DFT results

Formula & Space group & Case & measured & Method & Remark & Result \\
\hline
AuAsS2 & Pm & - & - & PBEsol+D3 & doubtful: the gap is so narrow that the bands may be crossed or inverted & theoretical lowest direct band-gap energy E$_{dir}$ 0.355 eV \\
InGaBP$_{3}$ & #186 & -3% biaxial strain in (0001), no Poisson relaxation & - & sX-LDA & doubtful: the gap is so narrow that the bands may be crossed or inverted & theoretical lowest direct band-gap energy E$_{dir}$ 0.338 eV \\
Al$_{3}$P$_{2}$As & #115 & - & - & HSE12 & - & theoretical lowest direct band-gap energy E$_{dir}$ 2.414 eV \\
GaAl$_{2}$N$_{3}$ & #164 & - & GaAl2N3 (alloy, P63mc): band gap 4.87 eV (film, optical transmittance and reflectance) & B1WC & - & theoretical lowest direct band-gap energy E$_{dir}$ 5.433 eV \\
SrCaSc$_{4}$O$_{8}$ & #216 & under biaxial strain of +0.75% in the (110) plane & - & r²SCANh & - & theoretical lowest direct band-gap energy E$_{dir}$ 5.425 eV \\
SnGe$_{12}$Si$_{3}$ & #156 & under biaxial strain of -3% in the (0001) plane & - & HISS & - & theoretical lowest direct band-gap energy E$_{dir}$ 0.930 eV; E$_{strain}$ 28.04 meV atom⁻¹; average in-plane stress (tensile positive) -7.139 GPa \\
BeAu2I3Br & Cm & - & - & PBE0 & - & theoretical lowest direct band-gap energy E$_{dir}$ 2.922 eV \\
Zr$_{2}$N$_{2}$Se & #164 & - & - & DFT-PBEsol & - & theoretical lowest direct band-gap energy E$_{dir}$ 1.464 eV \\
Al3NAs2 & I-4m2 & - & - & hybrid DFT (HSE06) & - & theoretical lowest direct band-gap energy E$_{dir}$ 0.982 eV \\
BeNaAgSiSe$_{4}$ & #82 & -2.4% axial strain in the [110] direction & - & RS-DDH & - & theoretical lowest direct band-gap energy E$_{dir}$ 2.897 eV \\
AuCd$_{2}$AlS$_{4}$ & #121 & - & - & r²SCAN+rVV10+SOC & - & theoretical lowest direct band-gap energy E$_{dir}$ 1.084 eV \\
RbCu$_{3}$SSe & #156 & - & - & hybrid DFT (HSE06) & - & theoretical lowest direct band-gap energy E$_{dir}$ 2.889 eV; hole effective mass (harmonic mean over directions) 0.734 m_0; G$_{Hill}$ 7.75 GPa; Hill-averaged Young's modulus 19.63 GPa; elastic tensor component C$_{11}$ 28.47 GPa; elastic tensor component C$_{12}$ 9.79 GPa \\